When BaHfAs2O8 in C2/m is calculated with MACE-MPA-0 (machine-learned potential), the bulk modulus is 52 GPa. When Hg2Mg5Se7 in R3m (in the unit cell of Cd5Hg2Se7) is calculated with PBEsol, the electron effective mass is 0.08 m_e. When LiEuP in P6_3/mmc is calculated with PET-OMat-S (machine-learned potential), the lowest optical phonon at the zone centre (negative if imaginary) is 72.97 cm⁻¹. When ReTi2Se2Te4 in P3m1 is calculated with PBEsol (remark: doubtful: it includes the strain energy of another functional's geometry), the formation energy is -0.50 eV/atom. When Ga2Co3Mn in P-3m1 (at p = 1.5 GPa) is calculated with optB88-vdW, the density of states within about 0.4 eV of the Fermi level is 0.636 states/eV per atom, the spin polarisation near the Fermi level is 39.02 % and the largest spin moment on one atom is 2.851 μB. When Al2In3N3As2 in Cm is calculated with r2SCAN, the lattice constant a is 12.29 Å, the lattice constant b is 3.655 Å, the lattice constant c is 9.216 Å, the density is 5.587 g/cm³, the mean distance to the nearest neighbour is 2.091 Å and the β of the conventional cell is 122.1 °. When Lu3Y5Sb8 in R-3m (in the unit cell of Y5Sc3Sb8) is calculated with r2SCAN, the mean distance to the nearest neighbour is 3.035 Å and the mean distance from the Lu site to its 6 nearest neighbours is 3.024 Å. We ran HSE06 on CuAuPt4Co2 in P4mm and found that its magnetic moment is 0.69 μB/atom. We ran r2SCAN on a nanosheet of zirconium triselenide (both in-plane lattice constants changed by +4.8%) and found that its computed band gap is 1.29 eV. When ordered HfMo0.5W0.5O5 in Pm is calculated with r2SCAN, the computed smallest direct gap is 1.446 eV. When LaMg2As2 in P-3m1 (under biaxial strain of +4.5% in the (0001) plane) is calculated with r2SCAN, the volume is 25.3 Å³/atom. When C16H4Cl4N4 in P-1 (at 1 GPa) is calculated with DD-PBE0, the computed smallest direct gap is 2.887 eV. We ran vdW-DF3-opt1 on Hf3V2C3N2 in I4/mmm and found that its density of states within about 0.2 eV of the Fermi level is 0.489 states/eV per atom. When Bi2CaLi2Na2 in R-3m is calculated with r2SCAN, the hole mass (harmonic mean over directions) is 0.197 m_e, the shear modulus (Hill average) is 19.75 GPa, the Young's modulus (Hill average) is 47.55 GPa, the elastic constant C11 is 60.27 GPa and the elastic constant C12 is 11.12 GPa. When InKP2S7 in C2 is calculated with GW (G0W0 from r2SCAN), the computed smallest direct gap is 3.740 eV. We ran PET-OMat-S (machine-learned potential) on AlPdZrLi in P4_2/mmc and found that its energy relative to the F-43m order is 137.9 meV/atom. When C4H8I4Sn in P-42_1c (at p = 1.5 GPa) is calculated with LDA, the volume is 15.6 Å³/atom. As measured, C4H8I4Sn (P-421c) at ambient pressure has a volume of 19.25 Å³/atom (298 K, diffraction). When Al2InMg2 in P2/m is calculated with PET-MAD-S 1.6 (machine-learned potential), the shear modulus (Hill average) is 16.25 GPa, the Young's modulus (Hill average) is 43.88 GPa, the Poisson's ratio (Hill average) is 0.350, the longitudinal speed of sound in a polycrystal is 4.431 km/s, the transverse speed of sound in a polycrystal is 2.126 km/s and the elastic Debye temperature is 261.8 K. We ran revTPSS on Na2OsCl6 in R-3 and found that its largest spin moment on one atom is 1.460 μB. When Al6Cu2CoIr in P3m1 is calculated with LDA (remark: doubtful: it includes the strain energy of another functional's geometry), the formation energy is -0.51 eV/atom. We ran r2SCAN on MoTi3Si4C8 in R3m (at p = 3 GPa) and found that its lattice constant a is 3.147 Å, its lattice constant c is 64.41 Å, its density is 4.039 g/cm³, its mean distance to the nearest neighbour is 1.924 Å, its shortest distance from Si to its first shell of neighbours is 1.872 Å and its longest distance from Si to its first shell of neighbours is 1.940 Å. We ran DD-r2SCANH on montroydite (HgO) in Pnma (-0.8% uniaxial strain along [010]) and found that its computed smallest direct gap is 2.869 eV and its median energy of the optical transitions is 7.082 eV. When Pt2PdSi4 in R-3m (in the unit cell of PdNi2Si4) is calculated with mBEEF, the density of states within about 0.2 eV of the Fermi level is 0.252 states/eV per atom. When SnSi5C6 in R3 (uniaxially strained by -1% along [0001]) is calculated with PBEsol, the volume is 11.1 Å³/atom. When TlPdSr in P-62m is calculated with PET-OMat-S (machine-learned potential), the bulk modulus is 46 GPa. We ran LDA on ordered In0.25Ga0.75As0.25Sb0.75 in Amm2 and found that its volume is 27.5 Å³/atom. When TiCu2N2 in P-3m1 is calculated with PBEsol, the volume is 9.9 Å³/atom. We ran LDA on AgSr5 in P4/mmm and found that its formation energy is -0.10 eV/atom. When HfZnF6 in P-31c is calculated with OFR2, the formation energy is -3.23 eV/atom. When Pb3S2Te in C2/m (Immm ordered phase) is calculated with HSE06, the energy relative to the C2/c order is 4.727 meV/atom. We ran PBEsol on Zr3Hf2TiGe2P in Amm2 (Amm2 order with 33% unlike pairs) and found that its formation energy is -0.95 eV/atom. When Hf3Sc3Rh4In6 in Amm2 is calculated with revTPSS, the density of states within about 0.4 eV of the Fermi level is 0.560 states/eV per atom.